At the GGA-PBEsol level, Sb4Te4SeS3 [P1] shows a bulk modulus B0 of 23 GPa. According to r2SCAN+rVV10, ZrTi3Fe4H4 [Fmm2] (remark: doubtful: a missing or small moment may come from starting with too little spin, or none) has a formation energy from the elements of -0.17 eV per atom. At the r²SCAN level, a (11-20) slab of TiVInC [P63mc] (4.6 Å film) shows a work function Φ of 3.85 eV. At the MACE-MPA-0 (machine-learned potential) level, a neutral scandium antisite on the cobalt site (Sc(Co)) in Sc2CoGa [P4/mmm] (32-atom cell, from the pure elements) shows a formation enthalpy of 1.78 eV. According to HISS, a (10-10) slab of tin monoarsenide (SnAs) [P63/mmc] (10.3 Å film) (remark: doubtful) has an electronic density of states near the Fermi level (within about 0.2 eV) of 0.330 states/eV per atom. According to vdW-DF-cx, Cs3HSe2O8 [C2/m] has a volume per atom of 18.7 Å3/atom. Experimentally, Cs3HSe2O8 (P21/m) has a volume of 18.91 Å³/atom (diffraction). According to r²SCAN, gallium replacing indium (Ga(In)) (site 2 of 2) in Mg12RhIn3 [P4/mmm] (1 in 6) has a ΔE_sub of 0.15 eV. According to r²SCAN, the (100) surface of IrPtNi2Al4 [I4mm] (10.1 Å film) has an average nearest-neighbor distance ⟨dNN⟩ of 2.494 Å, a separation of the film's two opposite outermost atomic planes of 8.399 Å and a minimum interatomic distance of 2.374 Å. At the AM05 level, a (001)-oriented slab of CaNiIn2 (about 8 Å thick, with Sn for the outermost In) shows an electronic density of states near the Fermi level (within about 0.2 eV) of 0.687 states/eV per atom. At the MACE-MPA-0 (machine-learned potential) level, NaMg2AlS4 [I-42m] shows a formation energy from the elements of -1.31 eV per atom. According to r²SCAN, a neutral N-on-C antisite in Ta3Nb2CN4 [P3m1] (40-atom cell, from the pure elements) has a formation enthalpy of -2.12 eV. At the MS1 level, a (001) slab of Mg2GeSi2O8 [C2/m] (7.6 Å film) (remark: doubtful: it includes the strain energy of another functional's geometry) shows a surface energy γ of 1.49 J/m². According to HSE06, a (001) film of CoRh2Te4 (about 12 Å thick (on the ordered crystal's own axes), with S for the outermost Te) has a work function Φ of 5.27 eV. According to r²SCAN, lutetium replacing titanium (Lu(Ti)) (11-fold site) in Ti2Sn [P63/mmc] (1 in 24) has an a-axis lattice constant of 4.754 Å, a unit-cell edge length c of 5.652 Å, an average distance from the impurity site to the 11 nearest atoms of 3.010 Å and a relative change in volume per atom of 1.630 %. At the LDA level, neutral interstitial gallium (Ga(i)) in ordered Ga0.5Al0.5As [Pm] (48-atom cell, from the pure elements) (remark: doubtful: it includes the strain energy of another functional's geometry) shows a formation enthalpy of 2.40 eV. According to GGA-PBEsol, a (010) slab of Pd3Au4Cu [C2/m] (4.0 Å film) has an electronic density of states near the Fermi level (within about 0.2 eV) of 0.851 states/eV per atom. At the GGA-PBEsol level, Pu2Ni2In [P4/mbm] (remark: not the ground state) shows a volume per atom of 18.9 Å3/atom. According to GGA-PBEsol, a (11-20) slab of iridium(III) fluoride (IrF3) [R-3c] (12.4 Å film) has an ionization potential (IP) of 6.79 eV. According to r²SCAN, Pb4SSeTe2 [C2/m] has an a-axis lattice constant of 14.77 Å, a lattice parameter b of 4.459 Å, a unit-cell edge length c of 7.722 Å, a volumetric mass density of 7.927 g/cm3, an average nearest-neighbor distance ⟨dNN⟩ of 3.093 Å and a conventional unit cell angle β of 100.0 deg. According to vdW-DF-cx, Nb substituting for Ta in TaPtS2Se2 [P3m1] (1 in 4) has an electronic density of states near the Fermi level (within about 0.4 eV) of 0.319 states/eV per atom. According to r²SCAN, an atomically thin sheet of hafnium(IV) sulfide (HfS2) has an a-axis lattice constant of 3.649 Å and a thickness d from the bottommost to the topmost atom of 2.864 Å. According to r²SCAN, a (111) slab of Rh3Ga [Pm-3m] (8.8 Å film) has an average nearest-neighbor distance ⟨dNN⟩ of 2.656 Å, a separation of the film's two opposite outermost atomic planes of 6.592 Å and a minimum interatomic distance of 2.648 Å. At the GGA-PBEsol level, Zn7Ga3 [P-1] shows a Debye temperature ΘD from the average sound velocity of 206.3 K. According to GGA-PBEsol, lutetium replacing yttrium (Lu(Y)) (14-fold site) in Y6NiIn2 [P-62m] (1 in 18) has a ΔE_sub of 0.01 eV.